formula	space group	system	method	remark	result	expt.
CdCs2Te2	Ibam	-	SevenNet-0+D3(BJ) (machine-learned potential)	-	volume per atom 44.7 Å³ per atom	-
Pt3In2	P63/mmc	-1% uniaxial strain along [1-100]	PBEsol	doubtful	mean density of states in a window of roughly ±0.4 eV centred on E_F 0.213 states/eV per atom	-
Mg5Se4Te	I4/m	-	PET-OMAD-S+D3(BJ) (machine-learned potential)	-	K_0 65 GPa	-
Sn5Ge10Pb	P3m1	+2% (0001) biaxial strain	optB88-vdW	-	computed E_g 0.00 eV	-
ZnPb4Se4Te	I4mm	-	PBEsol	-	volume per atom 27.9 Å³ per atom	-
indium monoselenide (InSe)	C2/m	-1.5% (100) biaxial strain	TASK	-	m_e* 0.27 m_0	unstrained InSe (phase not stated): electron mass 0.143 m_e
Ir3Ti5	Im-3m	-	PBEsol	-	heat of formation -0.74 eV atom⁻¹	-
scandium antimonide (ScSb)	P63/mmc	initial structure: wurtzite	vdW-DF2	-	volume per atom 33.6 Å³ per atom	ScSb (Fm-3m): volume 25.14 Å³/atom (diffraction)
MgCa2BaSi2O8	P-3m1	-	WC	doubtful: it includes the strain energy of another functional's geometry	heat of formation -3.02 eV atom⁻¹	-
niobium diselenide (NbSe2)	P63/mmc	-	r²SCAN-L	doubtful: it includes the strain energy of another functional's geometry	heat of formation -0.92 eV atom⁻¹	-
Ga2Fe3Ti	P4/mmm	-	BLYP	-	magnetic moment per atom 0.22 μ_B/atom	-
Ag2Te2S	C2/m	+1.5% uniaxial strain along [010]	PBEsol	-	volume per atom 26.1 Å³ per atom	-
CuLiPb2S2F2	P-4m2	-3.6% (001) biaxial strain	PBEsol	-	m_h* (harmonic average over directions) 0.861 m_0; strain-induced change in total energy 15.24 meV per atom; mean biaxial stress (tension positive) -4.020 GPa	-
VBiBa2N4	P4mm	-	PBEsol	-	lattice parameter a 4.021 Å; c 8.720 Å; volumetric mass density 6.958 g/cm^3; mean nearest-neighbour distance 2.203 Å	-
CdCa2BaSi2O8	P-3m1	-	PBEsol	-	volume per atom 13.5 Å³ per atom	-
Ti3Sr2BaO9	P-3m1	+2.4% strain along [11-20], no Poisson relaxation	HSE06	-	computed lowest direct band-gap energy E_dir 3.382 eV	-